CeNi2Al5 (Immm): theory against experiment

Volume
- calculated, r2SCAN meta-GGA: 16.64 Å³/atom
- calculated, DFT (PBE): 16.75 Å³/atom
- lab: 16.70 Å³/atom (diffraction)